Calculated properties

DFT-PBEsol predicts that Ba2GaTaO6 (space group Fm-3m) has a V/N of 13.0 Å^3/atom. DFT-r2SCAN predicts that Mg2Sn3O8 (space group C2/m) has a V/N of 12.4 Å^3/atom. OFR2 predicts that Mg7Tl (space group P-6m2) has a V/N of 22.1 Å^3/atom. r2SCAN-L gives Ta5Co (space group P4/mmm) a V/N of 16.9 Å^3/atom. HSE06+D3(BJ) predicts that ordered SiS1.5Se0.5 (space group Fmm2) (under 12 GPa) has a V/N of 14.6 Å^3/atom. MACE-MPA-0 (machine-learned potential) predicts that Li2CdSiSe2Te2 (space group Fmm2) has a V/N of 27.8 Å^3/atom. DFT-PBEsol predicts that SrAg2AuGa4 (space group I4/mmm) (+1.2% uniaxial strain along [001]) has a V/N of 20.4 Å^3/atom. DFT (LDA) gives ε-FeSi (space group P213) (at 8 GPa) a V/N of 10.1 Å^3/atom. DFT-PBEsol predicts that Na2AgTlF6 (space group R3) (biaxially strained by -2% in the (11-20) plane) has a V/N of 14.9 Å^3/atom. DFT-r2SCAN predicts that IrN2 (space group P21/c) has a V/N of 9.3 Å^3/atom. DFT-HSE06 gives AgCuAl2S4 (space group I-42m) (under 15 GPa) a V/N of 17.3 Å^3/atom. DFT-r2SCAN predicts that LuCu2O4 (space group I41/a) has a V/N of 10.6 Å^3/atom. r2SCAN+D4 predicts that As2SSe2 (space group C2/m) has a V/N of 23.8 Å^3/atom. SevenNet-l3i5 (machine-learned potential) predicts that Ga2SSeTe (space group Cm) has a V/N of 27.9 Å^3/atom. DFT (LDA) gives iodine (I) (space group I4/mmm) (under 2 GPa) a V/N of 32.0 Å^3/atom. As measured, I (Cmce) at ambient pressure has a volume of 41.15 Å³/atom (100 K, diffraction). AM05 gives HfPdP (space group P-62m) a V/N of 15.3 Å^3/atom.